First-principles data

MgZn₂S₃ (space group P3m1, No. 156) by PET-OMAD-S+D3(BJ) (machine-learned potential) (remark: without LO-TO splitting) => ω_max(Γ) 394 cm^-1
hcp scandium (space group P6₃/mmc, No. 194) by PET-MAD-S 1.6 (machine-learned potential) (remark: without LO-TO splitting) => ω_max(Γ) 186 cm^-1; vs measured: highest zone-centre phonon = 230.5 cm⁻¹ (inelastic neutron scattering)
D03-ordered triiron aluminide, using the Fe₃Ga cell parameters by PBE (remark: without LO-TO splitting) => ω_max(Γ) 347 cm^-1
Si₃Ge₂Sn (space group P3m1, No. 156), +3.6% biaxial strain parallel to (0001), zero out-of-plane strain by PBEsol (remark: without LO-TO splitting) => ω_max(Γ) 396 cm^-1
MoSe2, sheet, +2% uniaxial strain in its plane, at right angles to a shortest lattice vector, other dimensions held by GFN1-xTB (tight binding) (remark: without LO-TO splitting) => ω_max(Γ) 298 cm^-1
Fe₃CoPtNi (space group P4mm, No. 99) by MACE-MPA-0 (machine-learned potential) (remark: without LO-TO splitting) => ω_max(Γ) 231 cm^-1
TiTaCu₂ (space group Fm3̄m, No. 225) by EAM (force field) (remark: without LO-TO splitting) => ω_max(Γ) 258 cm^-1
zirconium orthogermanate (ZrGeO₄) (space group P2₁/c, No. 14) by rigid-ion Morse (force field) (remark: without LO-TO splitting) => ω_max(Γ) 961 cm^-1; vs measured: ZrGeO4 (I41/a): highest zone-centre phonon = 802 cm⁻¹ (powder, Raman spectroscopy)